DFT results

At the PET-OMAD-S (machine-learned potential) level, Cs2Sn2Cl3Br3 (space group No. 115) shows a heat of formation of -1.4 eV/atom. At the LDA level, ReSSe (space group No. 160) (remark: doubtful: it includes the strain energy of another functional's geometry) shows a heat of formation of -0.3 eV/atom. At the AM05 level, Ag3Cu3Sn2 (space group No. 6) (remark: doubtful: it includes the strain energy of another functional's geometry) shows a heat of formation of 0.0 eV/atom. At the PBE+U level, Gd3NbO7 (space group C2221) shows a heat of formation of -3.7 eV/atom. According to GGA-PBEsol, BaSrHf2O6 (space group Amm2) has a heat of formation of -3.5 eV/atom. According to GGA-PBE, Mo4Ge3Sn (space group No. 160) has a heat of formation of 0.3 eV/atom. At the LDA level, BaSn3O4 (space group Cm) (remark: doubtful: it includes the strain energy of another functional's geometry) shows a heat of formation of -1.7 eV/atom. According to GGA-PBEsol, Sr2TiCrTe6 (space group No. 164) has a heat of formation of -0.8 eV/atom. At the TPSS level, BaSrZrTiO6 (space group No. 25) shows a heat of formation of -3.3 eV/atom. According to GGA-PBEsol, Lu6ZnGeC2 (space group P4/mmm) has a heat of formation of -0.5 eV/atom. At the PBE+D3 level, BiTe (space group No. 216) shows a heat of formation of 0.2 eV/atom. Experimentally, BiTe (P-3m1) has a formation enthalpy of -34 kJ/mol (298 K, EMF of concentration cells). According to PET-OMat-S (machine-learned potential), B8N7As (space group Fmm2) (remark: doubtful: it includes the strain energy of another functional's geometry) has a heat of formation of -0.7 eV/atom. According to GGA-PBEsol, Ti3NbNi2Al6 (space group P2/m) has a heat of formation of -0.5 eV/atom. At the PBE+U level, NaCr4O8 (space group P1) shows a heat of formation of -2.1 eV/atom. According to r²SCAN, TaNbN2 (space group No. 187) (remark: doubtful: it includes the strain energy of another functional's geometry) has a heat of formation of -1.3 eV/atom. At the rev-vdW-DF2 level, AgBiNCl (space group No. 160) shows a heat of formation of 0.1 eV/atom.